DFT results

Within DFT-HSE06, K3TeO3F3 in R3, No. 146 ((0001) in-plane biaxial strain of +1.5%) is found to have an atomic volume of 17.8 Å³/atom.
CoPtAs in P4/nmm was studied in DFT-r2SCAN, where its atomic volume equals 13.8 Å³/atom.
Within DFT-HSE06, Ba2SrWO6 in C2/m (+1.5% biaxial strain in the (010) plane) is found to have a longest O bond length in the first coordination shell of 1.937 Å and an out-of-plane strain ε⊥ for the (010) orientation of -1.259 %.
Within DFT-HSE06, Ti2Nb2CrN5 in R-3m, No. 166 (R-3m configuration, 43% heteroatomic pairs) is found to have a largest single-site spin moment (m_max) of 2.481 μ_B.
Within DFT-HSE06, Cr3Sn in Pm-3n (on the lattice of Cr3Al) is found to have a calculated band-gap energy of 0.00 eV.
Zr4MoN4 in I4/m, No. 87 (+1.5% equibiaxial strain in (001), other strain components zero) was studied in DFT-r2SCAN, where its average distance from each atom to its closest neighbor equals 2.250 Å, its shortest Zr–neighbor distance in the first coordination shell equals 2.246 Å and its longest Zr bond length in the first coordination shell equals 2.295 Å.
Within DFT-PBEsol, chalcopyrite ZnSiP2 in I-42d, No. 122 ((001) in-plane biaxial strain of +0.8%) is found to have an atomic volume of 18.9 Å³/atom.
NpCuPO in P4/nmm, No. 129 (+0.8% uniaxial deformation along [001]) was studied in DFT-r2SCAN, where its mean density of states in a window of roughly ±0.2 eV centred on EF equals 0.916 states/eV per atom, its spin polarization around the Fermi energy equals 88.28 %, its largest single-site spin moment (m_max) equals 2.860 μ_B, its E_strain equals 0.427 meV per atom and its stress along the uniaxial loading direction (positive for tension) equals 0.933 GPa.
Within DFT-r2SCAN, orthorhombic LaTaO4 (-3% uniaxial deformation along [100]) is found to have a longest Ta bond length in the first coordination shell of 2.153 Å and a ⟨ε⊥⟩ of 1.101 %.
Within DFT-PBEsol, Cu2HgSnSe2Te2 in P1, No. 1 (P1 configuration, 67% heteroatomic pairs) is found to have an atomic volume of 26.8 Å³/atom.
Within CHGNet 0.3.0 (machine-learned potential), scheelite-type YVO4 in I41/a (at 1.5 GPa) is found to have an atomic volume of 12.2 Å³/atom. Experimentally, YVO4 (I41/amd) at ambient pressure has a volume of 13.28 Å³/atom (diffraction).
Within PET-OMat-S (machine-learned potential), Hf3Cr2C2N3 in I4mm is found to have an E_f of -0.93 eV/atom.
La4BiS7 in P-4m2, No. 115 (P = 1 GPa) was studied in DFT-r2SCAN, where its atomic volume equals 23.9 Å³/atom.
GaAl2S3 in C2/m, No. 12 was studied in SevenNet-0+D3(BJ) (machine-learned potential) (remark: without LO-TO splitting), where its ω_max(Γ) equals 419 cm⁻¹.
Ti2FeIr2PdAl2 in P-4m2, No. 115 was studied in PET-OMat-S (machine-learned potential), where its second-order elastic constant C44 equals 107.6 GPa, its polycrystalline Poisson's ratio ν (Hill average) equals 0.365, its vL (polycrystal) equals 5.193 km/s, its speed of sound (shear waves, polycrystal) equals 2.394 km/s and its Debye characteristic temperature from elastic data equals 332.1 K.
Within MACE-MPA-0 (machine-learned potential), Sn3Si in I-42d, No. 122 is found to have an E_f of 0.18 eV/atom.